Computed values

Cr3Re4 (space group I4/mmm) / DFT (r2SCAN) / cell volume per atom 13.3 Å³ per atom
monoclinic C2H4N4 (space group P21/c, no. 14), P = 0.5 GPa / HSEsol / me* 1.06 m_0
Al3In3P2N3Sb (space group Pmm2) / OFR2 / electronic DOS in a window of about ±0.4 eV centered on the Fermi energy 0.240 states/eV per atom
Ti4CrPt3 (space group P4/mmm) / PET-OMat-S (machine-learned potential) / enthalpy of formation -0.68 eV per atom
monoclinic HfNbSe3Te (space group Pm, no. 6) / HSE03 / calculated band gap 0.00 eV
tetragonal Gd2CuO4 (space group I4/mmm, no. 139), [100] axis strained uniaxially by -1.6% / MACE-MPA-0 (machine-learned potential) / cell volume per atom 12.9 Å³ per atom; vs measured: unstrained Gd2CuO4 (I4/mmm): volume = 12.85 Å³/atom (diffraction)
orthorhombic Co5CuIn6 (space group Cmmm, no. 65) / DFT (PBEsol) / calculated band gap 0.00 eV
rock-salt GaTe (space group Fm-3m, no. 225), P = 2 GPa / DFT (r2SCAN) / cell volume per atom 24.3 Å³ per atom; vs measured: GaTe (C2/m) at ambient pressure: volume = 29.94 Å³/atom (diffraction)
trigonal YScAu2Si2 (space group P3m1, no. 156) / r2SCAN+rVV10 (remark: doubtful: the average over energy may be far from the value at the Fermi level itself, and can even change the other way) / electronic DOS in a window of about ±0.2 eV centered on the Fermi energy 0.467 states/eV per atom
orthorhombic SnO (space group Pmn21, no. 31) / r2SCAN+D3(BJ) / calculated minimum direct energy gap 2.363 eV; vs measured: SnO (P4/nmm): smallest direct gap = 2.5 eV
monoclinic Mg4Zn3CdSe8 (space group C2, no. 5) / hybrid DFT (HSE06) / average of the 4 shortest interatomic distances from the Se site 2.547 Å
cubic In3S4 (space group Fd-3m, no. 227), [001] axis strained uniaxially by +1% / BLYP / electronic DOS in a window of about ±0.4 eV centered on the Fermi energy 0.337 states/eV per atom